Simulation summary

## SrIr2P2 (space group P3_221)
r²SCAN results
specific heat capacity at room temperature: 0.210 J g⁻¹ K⁻¹

## alpha-Li5GaO4, at 600 kelvin
r²SCAN results
50% quantile of the κL-weighted phonon frequency distribution: 73 cm⁻¹
90% quantile of the κL-weighted phonon frequency distribution: 128 cm⁻¹

## CsMnF4 (space group P4/n)
r2SCAN+U results
one-dimensional rms displacement of Cs atoms at 298 K: 0.144 Å
one-dimensional rms displacement of Mn atoms at 298 K: 0.091 Å
one-dimensional rms displacement of F atoms at 298 K: 0.146 Å

## Bi2Cu2O2SeS (space group P4mm)
HSE06 + spin-orbit coupling results
Sa (undoped, 600 K): -362 uV/K
Sa (undoped, 900 K): -286 uV/K
Sc (undoped, 600 K): -360 uV/K
Sc (undoped, 900 K): -254 uV/K

## FeSi2 (space group Cmce)
r²SCAN results
conduction band edge slope dE_c/dT at room temperature with fixed lattice parameters: -0.18 meV/K
zero-point renormalization of the conduction band minimum at fixed lattice parameters: -65 meV
CBM renormalization at room temperature without thermal expansion: -94 meV

## RhGeTe3 (space group R-3)
r2SCAN+rVV10 results
averaged Rh self-IFC: 190 N/m
averaged Ge self-IFC: 181 N/m
averaged Te self-IFC: 126 N/m

## BiN2F5 (space group Immm), conduction-band electrons
HSE06 + spin-orbit coupling results
thermopower at room temperature for a doping level of 1e+18 cm⁻³: -550 uV/K
thermopower at room temperature for a doping level of 1e+19 cm⁻³: -353 uV/K
thermopower at room temperature for a doping level of 1e+20 cm⁻³: -170 uV/K
thermopower at room temperature for a doping level of 1e+21 cm⁻³: -54 uV/K

## CsNdTe2 (space group R-3m)
r2SCAN + spin-orbit coupling results
undoped Seebeck coefficient α at 600 K (scattering rate ∝ DOS): 530 uV/K
undoped Seebeck coefficient α at 900 K (scattering rate ∝ DOS): 262 uV/K

## defect chalcopyrite ZnAl2Te4
r2SCAN + spin-orbit coupling results
Sa (undoped, 900 K): -307 uV/K
Sc (undoped, 900 K): -345 uV/K

## hcp Al (space group P63/mmc)
r²SCAN results
ħω_p,a: 12 eV
Drude plasma energy ħω_p in the c direction: 13 eV
measured: Al (Fm-3m): plasma energy = 12.3 eV (Drude fit to optical data), plasma energy = 15.1 eV (Drude plasma energy)

## W2SeS3 (space group P-6m2)
r2SCAN+rVV10 results
remark: without LO-TO splitting
ω_max(Γ): 437 cm⁻¹

## Lu2MgGe2 (space group P4/mbm), holes
HSE06 + spin-orbit coupling results
thermopower at 900 K for a doping level of 1e+18 cm⁻³: 7 uV/K
thermopower at 900 K for a doping level of 1e+19 cm⁻³: 7 uV/K
thermopower at 900 K for a doping level of 1e+20 cm⁻³: 7 uV/K
thermopower at 900 K for a doping level of 1e+21 cm⁻³: 6 uV/K